{"compound": "L10 PtFe", "method": "MS-PBEl", "magnetic moment [μB per atom]": 1.72, "experimental value": "net moment = 1.7 μB/atom"}
{"compound": "B2 HfCo", "space_group": "No. 221", "system": "constrained to the CoIn lattice", "method": "optPBE-vdW", "magnetic moment [μB per atom]": 0.22}
{"compound": "Ca-Co-Pt compound Ca2Co3Pt", "space_group": "No. 166", "method": "DFT-PBEsol", "magnetic moment [μB per atom]": 0.64}
{"compound": "VTl2F4", "space_group": "I4/mmm", "system": "+2.4% biaxial strain in the (001) plane", "method": "DFT-PBEsol", "magnetic moment [μB per atom]": 0.41}
{"compound": "Fe2Zn2OSe3", "space_group": "C222", "system": "on the lattice of Fe2Zn2OTe3", "method": "DFT-HSE06", "remark": "doubtful: it relaxed to a cell whose proportions differ from the given one's by over 8%", "magnetic moment [μB per atom]": 0.00}
{"compound": "terbium ruthenium boride (TbRu2B2)", "space_group": "No. 139", "method": "DFT-r2SCAN", "magnetic moment [μB per atom]": 1.23}
{"compound": "Cr-Co-In compound CrCo2In", "space_group": "No. 139", "method": "DFT-PBEsol", "magnetic moment [μB per atom]": 0.78, "experimental value": "CrCo2In (Fm-3m): saturation moment per atom = 0.295 μB (at 4.2 or 5 K)"}
{"compound": "BaVZnF6", "space_group": "P312", "method": "WC", "magnetic moment [μB per atom]": 0.33}
{"compound": "WMn2Pt", "space_group": "P4/mmm", "system": "-0.8% uniaxial strain along [110]", "method": "DFT-PBEsol", "magnetic moment [μB per atom]": 0.46}
{"compound": "As2CuO4", "space_group": "No. 130", "method": "DFT-PBEsol", "remark": "not the ground state", "magnetic moment [μB per atom]": 0.13, "experimental value": "As2CuO4 (tetragonal trippkeite (schafarzikite type), P42/mbc): saturation moment per atom = 0.15 μB (1.85 K, SQUID magnetization)"}
{"compound": "Ru-Ni compound RuNi8", "space_group": "No. 139", "method": "DFT-PBEsol", "magnetic moment [μB per atom]": 0.62}
{"compound": "Ti-Co compound TiCo5", "space_group": "No. 65", "method": "DFT (LDA)", "magnetic moment [μB per atom]": 0.85}